Calculated properties

| formula | symmetry | case | experimental value | functional | result |
|---|---|---|---|---|---|
| CaSnO3 | R-3 | (10-11) surface, 18.2 Å film | - | hybrid DFT (HSE06) | theoretical smallest valence-to-conduction band gap at the same k-point 3.844 eV |
| Ga2BP3 | P3m1 | (11-20) surface, 3.6 Å film | - | hybrid DFT (HSE06) | theoretical smallest valence-to-conduction band gap at the same k-point 2.571 eV |
| tetragonal Rb2KTcO4 (100) surface | #82 | slab thickness = 12.7 Å | - | DFT (PBEsol) | theoretical smallest valence-to-conduction band gap at the same k-point 0.439 eV |
| orthorhombic ZrSnTe4 (110) surface | #74 | slab thickness = 8.4 Å | - | HSEsol | theoretical smallest valence-to-conduction band gap at the same k-point 0.248 eV |
| orthorhombic Hg2ZnO3 (100) surface | #36 | slab thickness = 5.3 Å | - | hybrid DFT (HSE06) | theoretical smallest valence-to-conduction band gap at the same k-point 3.195 eV |
| NbGaF6 | - | thin film exposing the (001) face, thickness: approx. 13 Å, indexing: ordered cell, substitution: Cl for outermost F | - | DFT (r2SCAN) | theoretical smallest valence-to-conduction band gap at the same k-point 3.061 eV |
| InP | - | thin film exposing the (110) face, thickness ≈ 10 Å, Sb substituted for the outermost P | - | GW (G0W0@r2SCAN) | theoretical smallest valence-to-conduction band gap at the same k-point 1.445 eV |
| chalcopyrite GaAlAs2 | - | - | - | GW (G0W0@r2SCAN) | theoretical smallest valence-to-conduction band gap at the same k-point 1.927 eV |
| tetragonal AuAsO4 (100) surface | #82 | slab thickness = 6.0 Å | - | TASK | theoretical smallest valence-to-conduction band gap at the same k-point 2.294 eV |
| tetragonal CsTl2NbTe4 (100) surface | #121 | slab thickness = 8.2 Å | - | optB88-vdW | theoretical smallest valence-to-conduction band gap at the same k-point 1.454 eV |
| CuAlSe2 | P42/m | (101) surface, 4.2 Å film | bulk CuAlSe2 (chalcopyrite, I-42d): band gap = 2.67 eV | GW (G0W0@PBEsol) | theoretical smallest valence-to-conduction band gap at the same k-point 3.907 eV |
| orthorhombic MgCdSSe (010) surface | #26 | slab thickness = 7.2 Å | - | hybrid DFT (HSE06) | theoretical smallest valence-to-conduction band gap at the same k-point 2.945 eV |
| orthorhombic Cs2AgCuO4 | #38 | - | - | DFT (PBEsol) | theoretical smallest valence-to-conduction band gap at the same k-point 1.261 eV |
| Ca4N2ClI | R-3m | - | - | DFT (LDA) | theoretical smallest valence-to-conduction band gap at the same k-point 2.443 eV |
| orthorhombic Sc2Se2Te (100) surface | #71 | slab thickness = 5.9 Å | - | hybrid DFT (HSE06) | theoretical smallest valence-to-conduction band gap at the same k-point 0.908 eV |
| monoclinic InSbS | #8 | two-dimensional (2D) nanosheet, 1-layer-thick film | - | HSE12 | theoretical smallest valence-to-conduction band gap at the same k-point 2.261 eV; directional harmonic mean hole mass ⟨1/mh*⟩⁻¹ 0.777 mₑ |
| orthorhombic Pb3O4 (100) surface | #55 | slab thickness = 10.2 Å | - | hybrid DFT (HSE06) | theoretical smallest valence-to-conduction band gap at the same k-point 2.657 eV |
| monoclinic TaNO | #12 | - | smallest direct gap = 2.59 eV (powder, optical) | PBE0@PBE | theoretical smallest valence-to-conduction band gap at the same k-point 4.434 eV |
| monoclinic SrAgBiSe3 | #11 | - | - | HLE17 | theoretical smallest valence-to-conduction band gap at the same k-point 1.379 eV |
| AgBi2S3Cl | P21/m | - | - | PBEsol+D3(BJ) | theoretical smallest valence-to-conduction band gap at the same k-point 1.183 eV |
| Ba2CdZnO2S2 | P3m1 | - | - | DFT (r2SCAN) | theoretical smallest valence-to-conduction band gap at the same k-point 2.589 eV |
| Na4InBr5 | I4/m | (110) surface, 13.5 Å film | - | DFT (PBEsol) | theoretical smallest valence-to-conduction band gap at the same k-point 2.539 eV |
| YO2 | C2/m | (010) surface, 9.3 Å film | - | LAK | theoretical smallest valence-to-conduction band gap at the same k-point 2.959 eV |
| trigonal Ga2SeS | #164 | two-dimensional (2D) nanosheet, 2-layer stack | - | HSE06@PBE | theoretical smallest valence-to-conduction band gap at the same k-point 2.707 eV |